DFT results

| Compound | Space group | Case | Functional | Remark | Result | experiment |
|---|---|---|---|---|---|---|
| BiFe2LaO6 | R32, #155 | - | MACE-MPA-0 (machine-learned potential) | - | volume 13 A^3/atom | - |
| ordered Zr0.25Ti0.75Si | Pm, #6 | - | DFT-PBEsol | - | N(E) within ~0.2 eV of EF 0.303 states/eV per atom | - |
| ordered W0.5Mo0.5Te2 | P-3m1, #164 | +0.75% biaxial strain in the (0001) plane | rev-vdW-DF2 | - | electron band mass 0.51 m_e | - |
| Cs2MnSe2 | Ibam, #72 | - | DFT-r2SCAN | - | volume 37 A^3/atom | volume 36.33 Å³/atom (diffraction) |
| CdPRuSb | R3m, #160 | - | DFT (LDA) | - | calculated E_gap 0.0 eV | - |
| In2WO6 | P42/mnm | +2% biaxial strain in the (001) plane, other dimensions held | DFT-PBE | without LO-TO splitting | highest phonon wavenumber at q = 0 (without LO–TO splitting) 765 1/cm | - |
| Fe2PtPd | Cmmm | - | DFT (LDA) | - | N(E) within ~0.2 eV of EF 0.672 states/eV per atom; avg. Fermi velocity vF 4.263 10⁵ m/s; spin polarization P close to the Fermi level -43.96 %; maximum local spin moment 2.863 μ_B | - |
| ordered W0.75Mo0.25O3 | Pmm2, #25 | - | DFT-PBE | doubtful | directional harmonic mean hole mass ⟨1/mh*⟩⁻¹ 1.684 m_e | - |
| BFeGdNi3 | P6/mmm, #191 | - | PBE+U | - | volume 13 A^3/atom | - |
| ordered NiGe0.25Si0.75 | R3, #146 | -2.25% biaxial strain in the (10-10) plane, other dimensions held | PET-OMat-S (machine-learned potential) | - | E_strained − E_unstrained 14.11 meV atom⁻¹; direction-averaged in-plane stress σip (positive for tension) -9.025 GPa | - |
| perovskite-type BInSc3 | - | - | DFT-PBE | - | volume 21 A^3/atom | volume 18.96 Å³/atom (diffraction) |
| wurtzite CdTe | P6_3mc, #186 | - | DFT-PBEsol | - | electron band mass 0.05 m_e | CdTe (zincblende, F-43m): electron mass 0.11 m_e (300 K) |